DFT results

AlP/SiGe₃ (ε = −0.76%, cation-first stacking, Sb–Zn pairs) by HSE06 with PBE spin-orbit shift and PBE potential alignment (remark: positive if it keeps its carrier in the second material) -> valence-band lineup 1.09 eV, conduction-band discontinuity ΔEC 0.148 eV
Be4P6N12Se (space group I-43m) by DFT (r2SCAN) -> magnetization M 0.0 μ_B/atom
LaAlGe (space group I41md), (110) surface by DFT (r2SCAN) -> electron work function 3.5 eV
aluminum antimonide by r2SCAN+rVV10 -> calculated bandgap 1.4 eV; vs measured: band gap 1.6 eV (300 K)
MgSnI₄ (space group P2/c, #13) by r2SCAN+rVV10 -> calculated bandgap 2.5 eV
Rh₆AgGe₄ (space group P-6m2, #187) by DFT (r2SCAN) -> magnetization M 0.0 μ_B/atom
BiAuW₂O₈ (space group C2/c, #15) by DFT (r2SCAN) -> ρ 8.88 g/cm³, energy above the lowest-energy combination of other phases 88 meV per atom, cohesive energy 5.47 eV atom⁻¹
Li₂Ce₄N₄S₃ (space group R3m, #160) by the Hubbard-I limit (on PBEsol, with multiplets scaled to measurement) -> valency of the f-element ion within the Hubbard-I approximation 4, Hubbard-I charge-transfer energy ΔCT (filled bands → f shell) 0.7 eV
Th₃CN₂ (space group P-3m1, #164) by DFT (PBE) -> ρ 11.29 g/cm³, energy above the lowest-energy combination of other phases -2 meV per atom, cohesive energy 7.35 eV atom⁻¹, density of states at the Fermi level 0.39 per eV per atom
VSn2 (space group Fddd) by DFT (PBEsol) -> ρ 8.13 g/cm³, density of states at the Fermi level 0.71 per eV per atom
RhVO4 (space group Pnma) by DFT (LDA) -> calculated direct band gap 0.42 eV
SnS containing 10^18.6 Na atoms/cm³, grown at 360 °C and anion richness 1 (0 = anion-poor, 1 = anion-rich) by HSE (33% exact exchange) defect energies in mass action -> log10 of the hole concentration in cm⁻³ 18.70, decimal logarithm of the compensation charge density in cm⁻³ 12.33, solute supersaturation Δμ -0.167 eV
CeZrReOs₃ (space group P-3m1, #164) by DFT (PBE) -> heat of formation -0.3 eV atom⁻¹
Y₂Zr₃Pt₃ (space group Cmcm, #63) by DFT (r2SCAN) -> heat of formation -1.0 eV atom⁻¹
Al₂TeSe₂ (space group Cmc2₁, #36) by r2SCAN+rVV10 -> ρ 4.13 g/cm³, energy above the lowest-energy combination of other phases 45 meV per atom, cohesive energy 3.88 eV atom⁻¹
Pr2FeCoSi6 (space group Amm2), (101) surface, no spin by DFT (r2SCAN) -> surface energy per unit area 1.4 J/m2
Y2Ti5AlSi2 (space group I4/mmm) by DFT (r2SCAN) -> heat of formation -0.5 eV atom⁻¹
TmNiBN (space group P4/nmm, #129) by DFT (r2SCAN) -> heat of formation -1.3 eV atom⁻¹
Ca2OsH6 (space group Fm-3m) by r2SCAN with spin-orbit coupling -> r2SCAN VBM valley splitting 0.000 meV
ordered Sn₀.₅Ge₀.₅Se₀.₅S₀.₅ (space group P2₁/m, #11), (100) surface plane by r2SCAN+rVV10 -> surface energy per unit area 0.2 J/m2
AgPt7O16 (space group P-1) by DFT (r2SCAN) (remark: the magnetic order is undecided) -> largest atomic magnetic moment 0.26 μ_B, magnetization 0.04 T, abs((N_↑ − N_↓)/(N_↑ + N_↓)) at EF 22 %, energetic preference for ferromagnetism over the lowest-lying alternative ordering -9 meV per magnetic atom
Tl2Cu2GeS4 (space group Ibam) by HSE06+D3 -> magnetization M 0.0 μ_B/atom
LaNi₂As₂ (space group P4/nmm, #129), (100) surface plane, spin-restricted by DFT (PBE) -> surface energy per unit area 0.9 J/m2
AcThN2 (space group R-3m), (10-14) surface by DFT (r2SCAN) -> surface energy per unit area 0.9 J/m2
KNi12B6 (space group R-3m), (13-41) surface, no spin by DFT (r2SCAN) -> electron work function 4.4 eV
Pd deposited on Rh(100) at 400 K and 0.02 ML/s by PBE barriers and bonds in kinetic Monte Carlo -> log₁₀(N_isl/cm⁻²) 12.44, proportion of seed left uncovered after 1 monolayers 16.8 %
Si: the Si(001) surface with 1 Ge and 3 O added, and 1 Si removed, structure a45f6e by PBEsol -> energy difference ΔE with respect to the starting configuration -0.88 eV
NbC/AlN (12 ML)/GaN at a strain of −0.2% with In in channel plane 2 by PBE (remark: planes in order from the GaN) -> sheet carrier concentration 20.0 10¹²/cm², average potential barrier height 2.00 eV, smallest buckling of any nitride plane 0.58 Å, depth of the confined electron gas 3.82 Å, subband level spacing ΔE_sub 0.841 eV
ZrIn₃ (space group I4/mmm, #139), (114) surface plane by r2SCAN+rVV10 -> surface energy per unit area 1.0 J/m2
Na₅CaDy₃Cl₁₆ (space group P2, #3) by r2SCAN+rVV10 -> ρ 2.91 g/cm³, energy above the lowest-energy combination of other phases 37 meV per atom
Ba₂IrGa (space group P-3m1, #164), (10-10) surface plane by DFT (r2SCAN) -> electron work function 1.8 eV